Crystal; Symmetry; Case; Method; Remark; Result; measured
In3Sc2YN6; P3m1; -; HSE06 hybrid DFT; -; theoretical band gap 2.22 eV; -
antiperovskite tetramanganese nitride; Pm-3m; under 3 GPa pressure; DFT (PBEsol); -; volume 9.9 Å³/atom; Mn4N (Pm-3m) at ambient pressure: volume 11.57 Å³/atom (diffraction)
TiTa2HfN2; Pm; -; HSE06 hybrid DFT; -; theoretical band gap 0.00 eV; -
CrTa; Pm-3m; -; MS2; -; "density of states within about 0.2 eV of the Fermi level 0.957 states/eV per atom; mean Fermi velocity 4.950 10⁵ m/s"; -
Hf3ZrC4; Pm-3m; -; vdW-DF-cx; -; theoretical band gap 0.00 eV; -
Na2PbGeTe4; I-42m; -; B1WC; -; theoretical band gap 1.08 eV; -
Cd2CsRbAs2; P-3m1; -; r2SCAN meta-GGA; -; volume 33.8 Å³/atom; -
ZrGeO4; Cmmm; -0.75% biaxial strain in the (010) plane; revM11; -; theoretical band gap 8.99 eV; -
BiSn6Au3Sb2; C2/m; uniaxially strained by +1.5% along [001], zero transverse strain; HISS; -; "density of states within about 0.4 eV of the Fermi level 0.380 states/eV per atom; energy relative to the unstrained cell 1.689 meV/atom; uniaxial stress, positive in tension 1.262 GPa"; -
MgZrZn; P4/nmm; +2.4% biaxial strain in the (001) plane; r2SCAN meta-GGA; -; "density of states within about 0.2 eV of the Fermi level 0.664 states/eV per atom; mean in-plane stress, positive in tension 0.569 GPa"; -
TaPd3; Pmmn; -; DFT (PBEsol); without LO-TO splitting; highest zone-center phonon 229 cm-1; -
BiCdRbBr3Cl3; P1; -; SOGGA; doubtful; hole mass (harmonic mean over directions) 3.762 m_e; -
NiB; I41/amd; -; HISS; -; theoretical band gap 0.00 eV; NiB (Cmcm): band gap 0 eV (metallic, no gap)
Sc3CoAl3Ge2; P-62m; -; PBEsol+DMFT; -; "largest lasting moment of a d shell in the paramagnet 0.090 μB; largest instantaneous moment of a d shell 1.377 μB; mass enhancement of the quasiparticles 1.066"; -
Zn3MgS2Te2; R3m; -; DFT (PBEsol); -; theoretical band gap 0.38 eV; -
Fr2MoOBr5; I4mm; -; DFT (PBEsol); without LO-TO splitting; highest zone-center phonon 959 cm-1; -